Computed values

## monoclinic AlB<sub>4</sub>N<sub>3</sub>As<sub>2</sub> (Cm), under 1 GPa pressure
GFN1-xTB (tight binding) results
remark: doubtful: it relaxed to a cell whose proportions differ from the given one's by over 8%
calculated minimum direct energy gap: 1.249 eV

## tetragonal Ba<sub>2</sub>LiGaO<sub>4</sub> (P4/mmm)
HSE06@PBE results
calculated minimum direct energy gap: 3.290 eV

## hexagonal NiCu (P-6m2)
DFT-PBE results
remark: doubtful: it includes the strain energy of another functional's geometry
energy relative to the CuPt-type phase: 14.19 meV/atom

## MnS (R-3m), +3.6% biaxial strain in the (0001) plane, other dimensions held
DFT (LDA) results
magnetic moment per atom: 0.00 μB per atom

## In2S3 (R-3c)
DFT-PBEsol results
volume: 21.9 Å³/atom
expt.: volume = 21.83 Å³/atom (diffraction)

## α-Si3N4 (P31c), -1.6% uniaxial strain along [11-20]
DFT-PBE results
calculated minimum direct energy gap: 4.775 eV
expt.: unstrained Si3N4 (P31c): optical gap = 5.6 eV (powder, diffuse reflectance edge)

## orthorhombic Ru<sub>3</sub>Co (Imm2)
revTPSS results
magnetic moment per atom: 0.19 μB per atom

## monoclinic ScTaCl<sub>8</sub> (P2), +2% isotropic strain within the (001) plane
r²SCAN+rVV10 results
remark: doubtful: it includes the strain energy of another functional's geometry
strain energy: 3.782 meV/atom